When orthorhombic Hf4W3 [Imm2, no. 44] is calculated with PET-OMat-S (machine-learned potential), the E_form is 0.31 eV/atom.
When Fe6CoPt [Amm2] is calculated with SCAN (remark: doubtful: it includes the strain energy of another functional's geometry), the E_form is -0.23 eV/atom.
We ran r²SCAN+rVV10 on orthorhombic MnO4Se [Ama2, no. 40] (remark: doubtful: it includes the strain energy of another functional's geometry) and found that its E_form is -1.17 eV/atom.
When monoclinic ClIn4SSe2 [Cm, no. 8] is calculated with PBE, the E_form is -0.41 eV/atom.
When RuRhNiAl [F-43m] is calculated with r2SCAN (remark: doubtful: it includes the strain energy of another functional's geometry), the E_form is -0.38 eV/atom.
We ran LDA on hexagonal SeTeZr [P-6m2, no. 187] (remark: doubtful: it includes the strain energy of another functional's geometry) and found that its E_form is -1.00 eV/atom.
When rhombohedral C4Hf5N [R-3m, no. 166] is calculated with r2SCAN, the E_form is -1.39 eV/atom.
When Cs2TiPAs [Immm] is calculated with SevenNet-l3i5 (machine-learned potential), the E_form is -0.38 eV/atom.
When trigonal GaInPSb [P3m1, no. 156] is calculated with PBE, the E_form is -0.19 eV/atom.
We ran PBE on HgZnBiCl [P3m1] and found that its E_form is -0.21 eV/atom.
When orthorhombic GeSiTaTi [Pmm2, no. 25] is calculated with LDA (remark: doubtful: it includes the strain energy of another functional's geometry), the E_form is -0.39 eV/atom.
We ran r2SCAN on perovskite KO3Ta and found that its E_form is -2.93 eV/atom. As measured, it has a formation enthalpy of -1408 kJ/mol (perovskite, powder, calorimetry).